Computed values

* Na3MoO3F3 (R3): CHGNet 0.3.0 (machine-learned potential) average volume per atom 14.0 Å3/atom [experiment: volume = 13.31 Å³/atom (diffraction)]
* orthorhombic Hf₅ZrRu₆ (Cmmm, orthorhombic), (010) surface plane, t_film = 13.6 Å: HSE (remark: doubtful: it includes the strain energy of another functional's geometry) surface energy per unit area 2.66 J/m2
* tetragonal LaPtAuGa₂ (P4/nmm, tetragonal), (110) surface plane, t_film = 6.6 Å: GGA-PBEsol electronic density of states near the Fermi level (within about 0.2 eV) 0.729 states/eV per atom
* triclinic La₃InSn₃ (P1̄, triclinic), point defect V_In (q = 0), 28-site supercell: DFT-LDA electronic density of states near the Fermi level (within about 0.4 eV) 0.730 states/eV per atom
* La2CoGe2 (C2/m), neutral Co-on-Ge antisite (9-fold site), 30-atom cell: HSE electronic density of states near the Fermi level (within about 0.4 eV) 0.358 states/eV per atom, spin polarisation in the vicinity of the Fermi level -22.97 %, total magnetic moment per cell 6.544 μB, highest spin moment of any atom 1.818 μB
* orthorhombic TiMn₂Pt₃ (Cmmm, orthorhombic), (010) surface plane, t_film = 17.7 Å: DFT-LDA (remark: not the ground state) E_vac − EF 4.53 eV
* cubic NaCrF₆ (Fm3̄m, cubic), point defect Sr_Na, 1 of 4 replaced: DFT-LDA (remark: doubtful: the average over energy may be far from the value at the Fermi level itself, and can even change the other way) electronic density of states near the Fermi level (within about 0.4 eV) 0.514 states/eV per atom
* monoclinic Sr₂Ag₂In (C2/c, monoclinic), (100) surface plane, t_film = 20.5 Å: r2SCAN+D4 (remark: doubtful: it includes the strain energy of another functional's geometry) surface energy per unit area 0.66 J/m2